First-principles data

α-cristobalite GeO2, bismuth substituting for germanium (Bi_{Ge}), 1 in 8 | PBE | unit cell dimension a: 5.157 Å | c: 7.667 Å | average nearest-neighbor distance at the 4-coordinate dopant site: 2.127 Å | relative variation of the volume per atom: 7.995 %
MoWSi4 [C2/m] | SevenNet-l3i5 (machine-learned potential) | ΔH_f: -0.44 eV per atom
Sn4SeS3 [Pm] | rev-vdW-DF2 | average volume per atom: 25.3 Å³ per atom
NiIrTi2Si2 [Pmn21] | LDA | DOS within ~0.4 eV of E_F: 0.660 states/eV per atom
Pd6Si2Ge [P-6] | AM05 | average volume per atom: 14.1 Å³ per atom
PtSTe [P63mc], 2D form, 1 layer | LDA | DOS within ~0.2 eV of E_F: 1.182 states/eV per atom
bcc Li, (110) face, 7.3 Å film | PBEsol | mean NN distance: 2.901 Å | film thickness (nucleus to nucleus): 4.675 Å | minimum interatomic distance: 2.901 Å
C40 VSi2 [P6222], germanium substituting for silicon (Ge_{Si}), 5.56% Ge | vdW-DF-C09 | DOS within ~0.4 eV of E_F: 0.459 states/eV per atom
Pb3CdO4 [P4mm], 2D form, 2 layers | HSE06@PBE | calculated direct band gap: 2.534 eV
RuCoGeSi [P4mm], (110) face, 4.4 Å film | PBEsol | mean NN distance: 2.344 Å | film thickness (nucleus to nucleus): 2.754 Å | minimum interatomic distance: 2.215 Å
Ge2SiN4 [Pm], neutral silicon-on-germanium antisite (Si_{Ge}) (site 2 of 4), 28-atom cell, from the pure elements | LDA (remark: doubtful: it includes the strain energy of another functional's geometry) | formation enthalpy: -2.92 eV
LiOH [P4/nmm], 2D form, 2 layers | HSE06@PBE | calculated band gap E_g: 5.56 eV
Cd12S9Te2Se [P31m] | PBEsol (remark: doubtful: the gap is so narrow that the bands may be crossed or inverted) | calculated band gap E_g: 0.14 eV
InN, (10-10) face, 6.1 Å film | PBEsol | surface energy: 1.27 J/m2
Ba4HfTiZr2O12 [I4/mmm] | HSE06 | calculated band gap E_g: 3.90 eV
NbNi2Al [Fm-3m], (110) surface, 4.2 Å film | r²SCAN | surface energy: 2.07 J/m2
Sn3Ti2S10 [C2/m], 2D form, 2 layers | PBE+D3(BJ) | calculated band gap E_g: 0.76 eV
ZrHf5 [P-6m2], (11-20) face, 9.5 Å film | PBEsol | E_vac − E_F: 3.23 eV
MoW2Si6 [C2/m], neutral silicon vacancy (V_{Si}) (next to 3 Mo, 5 Si and 2 W), 27-atom cell | PBEsol | DOS within ~0.4 eV of E_F: 0.353 states/eV per atom
Ba4Sr, (100) film, about 11 Å thick ({210} on the underlying cubic axes), with Ca for the outermost Ba | MS2 | E_vac − E_F: 2.56 eV
AlGaTe2 [P3m1], 2D form, 2 layers | PBE+D3(BJ) | calculated band gap E_g: 1.33 eV
Sn2Ge3Si3 [Pm], neutral Sn vacancy (site 1 of 2), 32-atom cell, from the pure elements | PBE (remark: doubtful) | formation enthalpy: 1.90 eV
InSc5N6 [Cmmm], neutral scandium vacancy (V_{Sc}) (site 1 of 3), 24-atom cell | LAK | calculated widest band gap in the vicinity of the Fermi level: 1.451 eV | calculated energy of the lowest unoccupied state relative to the highest occupied state: 0.000 eV
Mo2ZrO8, 2D form | PBEsol | electron affinity χ: 5.62 eV
4H-CdI2, 2D form, 3 layers | r²SCAN+D4 | calculated band gap E_g: 2.73 eV [expt.: bulk CdI2 (P63mc): band gap = 3.47 eV (an indirect gap, at an unstated temperature, from the absorption edge)]
TiHfO4 [P21/m] | r²SCAN | calculated direct band gap: 4.116 eV
SrBaSi4 [P2/m], arsenic substituting for silicon (As_{Si}) (site 1 of 2), 1 in 16 | PBEsol | energy of substitution: -0.01 eV
InCdScC2 [P-4m2] | GW (G0W0 from PBE) | calculated band gap E_g: 0.58 eV
Zn2TeSe [Pmc21] | Stillinger-Weber (force field) | B_0: 74 GPa
CuAl2 [C2/m] | PBE | average volume per atom: 14.7 Å³ per atom [expt.: CuAl2 (I4/mcm): volume = 14.96 Å³/atom (diffraction)]
Al2Bi2Cu2S3Cl8 [P63/m], 2D form, 2 layers | PBE+D3(BJ) | harmonic average of the effective mass of holes over crystal directions: 0.308 m_0
LiBS2 [I-42d] | PBE | B_0: 71 GPa